Benchmark for A15 V3Pd (Pm-3n)

Lattice constant a
- calculated, DFT-LDA: 4.709 Å
- calculated, r2SCAN meta-GGA: 4.786 Å
- calculated, DFT (PBEsol): 4.75 Å
- experiment: 4.828 Å (diffraction)
- experiment: 4.816 Å (Cr3Si type)

Band gap
- calculated, vdW-DF2: 0.00 eV
- calculated, optPBE-vdW: 0.00 eV
- calculated, DFT-LDA: 0.00 eV
- calculated, DFT (PBEsol): 0.00 eV
- calculated, HSE06 hybrid DFT: 0.00 eV
- calculated, r²SCAN+D3(BJ): 0.00 eV
- calculated, r2SCAN meta-GGA: 0.00 eV
- calculated, optB86b-vdW: 0.00 eV
- calculated, WC: 0.00 eV
- calculated, DFT (PBE): 0.00 eV
- calculated, OFR2: 0.00 eV
- calculated, r²SCAN+SOC: 0.00 eV
- calculated, BEEF-vdW: 0.00 eV
- calculated, r²SCAN+rVV10: 0.00 eV
- experiment: 0 eV (A15, a metal, no gap)

Volume
- calculated, DFT-LDA: 13.05 Å³/atom
- calculated, BEEF-vdW: 14 Å³/atom
- calculated, SOGGA: 13.32 Å³/atom
- calculated, DFT (PBEsol): 13.4 Å³/atom
- calculated, PET-OMat-S (machine-learned potential): 13.86 Å³/atom
- calculated, rev-vdW-DF2: 13.63 Å³/atom
- calculated, r²SCAN+rVV10: 13.6 Å³/atom
- calculated, r²SCAN+D3(BJ)+SOC: 13.42 Å³/atom
- calculated, HSE06 hybrid DFT: 13.47 Å³/atom
- calculated, MEAM (force field): 14.32 Å³/atom
- calculated, r2SCAN meta-GGA: 13.71 Å³/atom
- calculated, DFT (PBE): 13.92 Å³/atom
- calculated, SCAN: 13.43 Å³/atom
- calculated, HSE12: 13.43 Å³/atom
- experiment: 13.96 Å³/atom (diffraction)